Co<sub>2</sub>PtNi<sub>9</sub> (P4/mmm, No. 123) by MACE-MPA-0 (machine-learned potential) => C<sub>44</sub> 134.1 GPa, ν<sub>VRH</sub> 0.300, polycrystalline longitudinal sound velocity 5.928 km/s, transverse sound velocity v<sub>t</sub> of the polycrystalline aggregate 3.170 km/s, θ<sub>D</sub>^el 468.4 K
CuGeBi<sub>2</sub> (I-42d, No. 122) by MACE-MPA-0 (machine-learned potential) => C<sub>44</sub> 4.59 GPa, ν<sub>VRH</sub> 0.448, polycrystalline longitudinal sound velocity 2.571 km/s, transverse sound velocity v<sub>t</sub> of the polycrystalline aggregate 0.792 km/s, θ<sub>D</sub>^el 86.07 K
ZrCu<sub>2</sub>Ga (P6<sub>3</sub>/mmc, No. 194) by PET-MAD-S 1.6 (machine-learned potential) => C<sub>44</sub> 66.75 GPa, ν<sub>VRH</sub> 0.299, polycrystalline longitudinal sound velocity 5.074 km/s, transverse sound velocity v<sub>t</sub> of the polycrystalline aggregate 2.718 km/s, θ<sub>D</sub>^el 365.5 K
Ni<sub>5</sub>Au<sub>2</sub>Sb (I4/mmm, No. 139), cell parameters taken from Ni<sub>5</sub>Mn<sub>2</sub>Sb by MACE-MPA-0 (machine-learned potential) => C<sub>44</sub> 112.0 GPa, ν<sub>VRH</sub> 0.373, polycrystalline longitudinal sound velocity 5.313 km/s, transverse sound velocity v<sub>t</sub> of the polycrystalline aggregate 2.388 km/s, θ<sub>D</sub>^el 345.8 K
Ag7Cu (P4/mmm) by MACE-MPA-0 (machine-learned potential) => C<sub>44</sub> 43.56 GPa, ν<sub>VRH</sub> 0.356, polycrystalline longitudinal sound velocity 3.526 km/s, transverse sound velocity v<sub>t</sub> of the polycrystalline aggregate 1.668 km/s, θ<sub>D</sub>^el 216.2 K
Hg3Sn2Se5 (I4/mmm) by PET-OMat-S (machine-learned potential) => C<sub>44</sub> 15.14 GPa, ν<sub>VRH</sub> 0.341, polycrystalline longitudinal sound velocity 3.066 km/s, transverse sound velocity v<sub>t</sub> of the polycrystalline aggregate 1.505 km/s, θ<sub>D</sub>^el 170.4 K
Lu<sub>4</sub>InGaN<sub>2</sub> (P-6m2, No. 187) by PET-OMat-S (machine-learned potential) => C<sub>44</sub> 60.55 GPa, ν<sub>VRH</sub> 0.229, polycrystalline longitudinal sound velocity 4.172 km/s, transverse sound velocity v<sub>t</sub> of the polycrystalline aggregate 2.474 km/s, θ<sub>D</sub>^el 306.4 K
KVSe2 (P63/mmc), on the lattice of KNbSe2 by MACE-MPA-0 (machine-learned potential) => C<sub>44</sub> 23.11 GPa, ν<sub>VRH</sub> 0.257, polycrystalline longitudinal sound velocity 4.216 km/s, transverse sound velocity v<sub>t</sub> of the polycrystalline aggregate 2.413 km/s, θ<sub>D</sub>^el 280.5 K
GeSi7 (P-4m2) by PET-OMAD-S (machine-learned potential) => C<sub>44</sub> 61.26 GPa, ν<sub>VRH</sub> 0.257, empirical-model Hv 7.449 GPa, polycrystalline longitudinal sound velocity 7.405 km/s, transverse sound velocity v<sub>t</sub> of the polycrystalline aggregate 4.235 km/s, θ<sub>D</sub>^el 513.4 K
W<sub>2</sub>GaC (R3m, No. 160) by PET-OMAD-S (machine-learned potential) => C<sub>44</sub> 131.8 GPa, ν<sub>VRH</sub> 0.398, polycrystalline longitudinal sound velocity 4.189 km/s, transverse sound velocity v<sub>t</sub> of the polycrystalline aggregate 1.725 km/s, θ<sub>D</sub>^el 247.8 K
La<sub>2</sub>TeS (R-3m, No. 166) by PET-OMat-S (machine-learned potential) => C<sub>44</sub> 50.12 GPa, ν<sub>VRH</sub> 0.304, polycrystalline longitudinal sound velocity 4.033 km/s, transverse sound velocity v<sub>t</sub> of the polycrystalline aggregate 2.141 km/s, θ<sub>D</sub>^el 230.5 K
Ti<sub>2</sub>Co<sub>3</sub>Ga (R-3m, No. 166) by SevenNet-l3i5 (machine-learned potential) => C<sub>44</sub> 44.67 GPa, ν<sub>VRH</sub> 0.348, polycrystalline longitudinal sound velocity 5.897 km/s, transverse sound velocity v<sub>t</sub> of the polycrystalline aggregate 2.845 km/s, θ<sub>D</sub>^el 406.1 K
Mg<sub>3</sub>Cu<sub>2</sub>Pb<sub>2</sub>P<sub>4</sub> (P-3m1, No. 164) by PET-OMat-S (machine-learned potential) => C<sub>44</sub> 19.33 GPa, ν<sub>VRH</sub> 0.291, polycrystalline longitudinal sound velocity 3.941 km/s, transverse sound velocity v<sub>t</sub> of the polycrystalline aggregate 2.141 km/s, θ<sub>D</sub>^el 261.5 K
CaAuGa<sub>3</sub> (I4mm, No. 107) by PET-OMat-S (machine-learned potential) => C<sub>44</sub> 23.05 GPa, ν<sub>VRH</sub> 0.366, polycrystalline longitudinal sound velocity 3.308 km/s, transverse sound velocity v<sub>t</sub> of the polycrystalline aggregate 1.522 km/s, θ<sub>D</sub>^el 186.4 K
IrRhNi4Al6 (I4mm) by PET-OMat-S (machine-learned potential) => C<sub>44</sub> 116.8 GPa, ν<sub>VRH</sub> 0.344, polycrystalline longitudinal sound velocity 5.775 km/s, transverse sound velocity v<sub>t</sub> of the polycrystalline aggregate 2.816 km/s, θ<sub>D</sub>^el 404.0 K
Mg<sub>6</sub>Ni<sub>2</sub>Ag (P-3m1, No. 164), cell parameters taken from Mg<sub>6</sub>Ir<sub>2</sub>Ag by MACE-MPA-0 (machine-learned potential) => C<sub>44</sub> 15.83 GPa, ν<sub>VRH</sub> 0.355, polycrystalline longitudinal sound velocity 4.768 km/s, transverse sound velocity v<sub>t</sub> of the polycrystalline aggregate 2.262 km/s, θ<sub>D</sub>^el 292.6 K
NbPd (P4/nmm, No. 129) by r2SCAN => C<sub>44</sub> 87.83 GPa
TaPd<sub>2</sub>Cu (P4/mmm, No. 123) by EAM (force field) => C<sub>44</sub> 81.60 GPa, ν<sub>VRH</sub> 0.393, polycrystalline longitudinal sound velocity 3.505 km/s, transverse sound velocity v<sub>t</sub> of the polycrystalline aggregate 1.470 km/s, θ<sub>D</sub>^el 199.3 K
LiAg2SbSe4 (I-4) by PET-MAD-S 1.6 (machine-learned potential) => C<sub>44</sub> 14.86 GPa, ν<sub>VRH</sub> 0.368, polycrystalline longitudinal sound velocity 3.171 km/s, transverse sound velocity v<sub>t</sub> of the polycrystalline aggregate 1.450 km/s, θ<sub>D</sub>^el 162.9 K
Zr<sub>4</sub>MoC<sub>4</sub> (I4/m, No. 87) by PET-OMat-S (machine-learned potential) => C<sub>44</sub> 123.2 GPa, ν<sub>VRH</sub> 0.215, polycrystalline longitudinal sound velocity 7.392 km/s, transverse sound velocity v<sub>t</sub> of the polycrystalline aggregate 4.451 km/s, θ<sub>D</sub>^el 613.2 K
Au<sub>2</sub>InGaTe<sub>4</sub> (I-42m, No. 121) by PBEsol => C<sub>44</sub> 23.95 GPa, ν<sub>VRH</sub> 0.359, polycrystalline longitudinal sound velocity 3.191 km/s, transverse sound velocity v<sub>t</sub> of the polycrystalline aggregate 1.498 km/s, θ<sub>D</sub>^el 159.7 K
B2 NiHf by LDA => C<sub>44</sub> 46.94 GPa, ν<sub>VRH</sub> 0.389, polycrystalline longitudinal sound velocity 4.214 km/s, transverse sound velocity v<sub>t</sub> of the polycrystalline aggregate 1.794 km/s, θ<sub>D</sub>^el 244.8 K
CsIF2 (R-3m) by PBEsol => C<sub>44</sub> -0.84 GPa
B4 magnesium sulfide, wurtzite starting geometry by PET-OMAD-S (machine-learned potential) => C<sub>44</sub> 16.11 GPa, total-energy difference E − E_P63mc -6.07 meV per atom, ν<sub>VRH</sub> 0.373, polycrystalline longitudinal sound velocity 6.058 km/s, transverse sound velocity v<sub>t</sub> of the polycrystalline aggregate 2.724 km/s, θ<sub>D</sub>^el 323.9 K
zinc antimonate (P-31m, No. 162) by PBEsol => C<sub>44</sub> 40.06 GPa, ν<sub>VRH</sub> 0.326, polycrystalline longitudinal sound velocity 5.723 km/s, transverse sound velocity v<sub>t</sub> of the polycrystalline aggregate 2.910 km/s, θ<sub>D</sub>^el 427.8 K [observed: ZnSb2O6 (tetragonal trirutile, P42/mnm): Debye temperature = 539 K (ceramic, calorimetric, heat capacity)]
MnPd<sub>2</sub>Al<sub>4</sub> (R-3m, No. 166) by SevenNet-0 (machine-learned potential) => C<sub>44</sub> 31.78 GPa, ν<sub>VRH</sub> 0.354, polycrystalline longitudinal sound velocity 5.364 km/s, transverse sound velocity v<sub>t</sub> of the polycrystalline aggregate 2.548 km/s, θ<sub>D</sub>^el 343.2 K
MgSnTe<sub>2</sub> (P4/nmm, No. 129) by PET-OMAD-S (machine-learned potential) => C<sub>44</sub> 14.39 GPa, ν<sub>VRH</sub> 0.272, polycrystalline longitudinal sound velocity 3.675 km/s, transverse sound velocity v<sub>t</sub> of the polycrystalline aggregate 2.057 km/s, θ<sub>D</sub>^el 223.2 K
NaScTe<sub>2</sub> (R-3m, No. 166), cell parameters taken from NaLuTe<sub>2</sub> by MACE-MPA-0 (machine-learned potential) => C<sub>44</sub> 12.19 GPa, ν<sub>VRH</sub> 0.220, polycrystalline longitudinal sound velocity 3.232 km/s, transverse sound velocity v<sub>t</sub> of the polycrystalline aggregate 1.937 km/s, θ<sub>D</sub>^el 202.8 K
FeCo<sub>2</sub>Ni (P4/mmm, No. 123) by EAM (force field) => C<sub>44</sub> 104.8 GPa, ν<sub>VRH</sub> 0.341, polycrystalline longitudinal sound velocity 5.249 km/s, transverse sound velocity v<sub>t</sub> of the polycrystalline aggregate 2.575 km/s, θ<sub>D</sub>^el 384.8 K
Co4Pd (R-3m) by EAM (force field) => C<sub>44</sub> 53.85 GPa, ν<sub>VRH</sub> 0.350, polycrystalline longitudinal sound velocity 5.218 km/s, transverse sound velocity v<sub>t</sub> of the polycrystalline aggregate 2.505 km/s, θ<sub>D</sub>^el 365.5 K
ScIrRu<sub>2</sub> (P4/mmm, No. 123) by MACE-MPA-0 (machine-learned potential) => C<sub>44</sub> 115.3 GPa, ν<sub>VRH</sub> 0.338, polycrystalline longitudinal sound velocity 5.064 km/s, transverse sound velocity v<sub>t</sub> of the polycrystalline aggregate 2.507 km/s, θ<sub>D</sub>^el 338.1 K
Ga<sub>5</sub>N<sub>4</sub>P (I-4m2, No. 119) by MACE-MPA-0 (machine-learned potential) => C<sub>44</sub> 72.40 GPa, ν<sub>VRH</sub> 0.271, empirical-model Hv 9.093 GPa, polycrystalline longitudinal sound velocity 5.920 km/s, transverse sound velocity v<sub>t</sub> of the polycrystalline aggregate 3.320 km/s, θ<sub>D</sub>^el 465.0 K